Simulation summary

r²SCAN+rVV10 predicts that NbPt₄S₆Se₄ (space group P3m1) has an a-axis length of 3.580 angstrom, a cell length c of 27.29 angstrom, a mass density of 7.571 g/cm^3, an avg. NN distance r_NN of 2.452 angstrom, a min. S–1NN distance of 2.396 angstrom and a longest S bond length in the first coordination shell of 2.508 angstrom.
PET-OMat-S (machine-learned potential) predicts that Bi₂WO₆ (space group Aea2) (-3% isotropic strain within the (001) plane) has a volume per atom of 13.8 Å³ per atom. Measurements on unstrained Bi2WO6 (Pca21) find a volume of 13.53 Å³/atom (296 K, diffraction).
hybrid DFT (HSE06) predicts that BiSbSe₃ (space group P1̄) (remark: doubtful: it includes the strain energy of another functional's geometry) has a relative energy E_rel (reference: P21/m ordering) of -7.058 meV/atom.
LDA+U gives VPO₅ (space group P4/nmm) (P4/nmm symmetry prior to optimization) a calculated min. direct gap of 1.864 eV.